DFT results

In3Al2PSb4 [R3m], +3% (0001) biaxial strain, out-of-plane dimension fixed / GAM (remark: doubtful: the pseudopotential, basis or grid may have caused an error; without LO-TO splitting) / maximum zone-center phonon frequency (no LO-TO splitting) 393 cm-1
intermetallic Zr2Cd [I4/mmm] / PBEsol (remark: without LO-TO splitting) / maximum zone-center phonon frequency (no LO-TO splitting) 183 cm-1
magnesium gallium oxide MgGa3O [Pm-3m] / r2SCAN (remark: without LO-TO splitting) / maximum zone-center phonon frequency (no LO-TO splitting) 165 cm-1
B7P2Bi3Sb2 [R3m], at 7.5 GPa / PBEsol (remark: without LO-TO splitting) / maximum zone-center phonon frequency (no LO-TO splitting) 796 cm-1
gallium aluminum phosphide GaAl2P3 [Immm], in the unit cell of GaAl2As3 / LDA (remark: without LO-TO splitting) / maximum zone-center phonon frequency (no LO-TO splitting) 224 cm-1
MnOsAl [P4/nmm] / r2SCAN (remark: without LO-TO splitting) / maximum zone-center phonon frequency (no LO-TO splitting) 392 cm-1
cesium magnesium tin telluride Cs2Mg2SnTe4 [C2/m] / HSE06 (remark: without LO-TO splitting) / maximum zone-center phonon frequency (no LO-TO splitting) 288 cm-1
tungsten telluride W3Te4 [P6_3/m] / PBEsol (remark: without LO-TO splitting) / maximum zone-center phonon frequency (no LO-TO splitting) 205 cm-1
Y4AuZn [P4/mmm] / PBEsol (remark: without LO-TO splitting) / maximum zone-center phonon frequency (no LO-TO splitting) 145 cm-1
Sc3GeSe2 [Immm] / r2SCAN (remark: without LO-TO splitting) / maximum zone-center phonon frequency (no LO-TO splitting) 256 cm-1
LaNbS4 [P2/c] / r2SCAN (remark: without LO-TO splitting) / maximum zone-center phonon frequency (no LO-TO splitting) 419 cm-1
SnB2ZrS3O3 [P1] / PBE0-1/3 (remark: without LO-TO splitting) / maximum zone-center phonon frequency (no LO-TO splitting) 1344 cm-1
zinc mercury telluride Zn2Hg3Te5 [I-4m2] / PET-OMAD-S+D3(BJ) (machine-learned potential) (remark: without LO-TO splitting) / maximum zone-center phonon frequency (no LO-TO splitting) 191 cm-1
rubidium potassium fluoride RbK2F3 [Immm] / PET-MAD-S 1.6 (machine-learned potential) (remark: without LO-TO splitting) / maximum zone-center phonon frequency (no LO-TO splitting) 313 cm-1
infinite-layer SrCuO2 [P4/mmm], -1.6% biaxial strain in the (001) plane / PET-OMAD-S (machine-learned potential) (remark: without LO-TO splitting) / maximum zone-center phonon frequency (no LO-TO splitting) 573 cm-1; vs expt.: unstrained SrCuO2 (Cmcm): highest zone-centre phonon = 580 cm⁻¹ (single crystal, polarized far-infrared reflectivity fit)
rubidium sodium mercury fluoride Rb2NaHgF6 [Fm-3m] / r2SCAN (remark: without LO-TO splitting) / maximum zone-center phonon frequency (no LO-TO splitting) 457 cm-1
indium gallium aluminum antimonide InGaAl2Sb4 [I-4] / r2SCAN (remark: without LO-TO splitting) / maximum zone-center phonon frequency (no LO-TO splitting) 321 cm-1
PbGeSi2O8 [Immm] / r2SCAN (remark: without LO-TO splitting) / maximum zone-center phonon frequency (no LO-TO splitting) 882 cm-1
hafnium vanadium carbide HfV2C2 [R-3m] / SevenNet-l3i5 (machine-learned potential) (remark: without LO-TO splitting) / maximum zone-center phonon frequency (no LO-TO splitting) 609 cm-1
Al2Tl2TeSe3 [P3m1] / MACE-MPA-0 (machine-learned potential) (remark: without LO-TO splitting) / maximum zone-center phonon frequency (no LO-TO splitting) 307 cm-1
intermetallic Ti2IrAg [P4/mmm] / HSE06 (remark: without LO-TO splitting) / maximum zone-center phonon frequency (no LO-TO splitting) 302 cm-1
TiTe2 [R3m] / LDA (remark: without LO-TO splitting) / maximum zone-center phonon frequency (no LO-TO splitting) 274 cm-1
radium gold indium oxide Ra2AuInO4 [P4/mmm], +1.5% (110) biaxial strain / PBEsol (remark: without LO-TO splitting) / maximum zone-center phonon frequency (no LO-TO splitting) 605 cm-1
InVO4 (indium vanadate) [Cmcm], +0.8% uniaxial strain parallel to [100] / PBEsol (remark: without LO-TO splitting) / maximum zone-center phonon frequency (no LO-TO splitting) 929 cm-1; vs expt.: unstrained InVO4 (Cmcm): highest zone-centre phonon = 918 cm⁻¹ (Raman)
barium manganese tin antimonide BaMnSnSb [Cmcm] / MACE-MPA-0 (machine-learned potential) (remark: without LO-TO splitting) / maximum zone-center phonon frequency (no LO-TO splitting) 205 cm-1
scandium antimonide Sc3Sb [Pm-3n] / r2SCAN (remark: without LO-TO splitting) / maximum zone-center phonon frequency (no LO-TO splitting) 311 cm-1
Al2AsSb [P-4m2], +2.4% (001) biaxial strain / HSE06 (remark: without LO-TO splitting) / maximum zone-center phonon frequency (no LO-TO splitting) 352 cm-1
GeSb2Te4 (GST124) [R3m], +1% (0001) biaxial strain / rVV10 (remark: without LO-TO splitting) / maximum zone-center phonon frequency (no LO-TO splitting) 167 cm-1; vs expt.: GeSb2Te4 (alloy, R-3m): highest zone-centre phonon = 172.5 cm⁻¹ (film, Raman scattering at 633 nm)
rocksalt zirconium carbide, +1% uniaxial strain parallel to [111] / HSEsol (remark: without LO-TO splitting) / maximum zone-center phonon frequency (no LO-TO splitting) 428 cm-1; vs expt.: unstrained ZrC (Fm-3m): zone-centre TO phonon = 434 cm⁻¹ (zone-centre optical mode, TO and LO not distinguished)
La2Pt2O3N [Fmmm] / HSE06 (remark: without LO-TO splitting) / maximum zone-center phonon frequency (no LO-TO splitting) 805 cm-1
LaMn2Si2 [I4/mmm] / PBEsol (remark: without LO-TO splitting) / maximum zone-center phonon frequency (no LO-TO splitting) 386 cm-1
Ga2Al2AsP3 [P3m1] / r2SCAN (remark: without LO-TO splitting) / maximum zone-center phonon frequency (no LO-TO splitting) 443 cm-1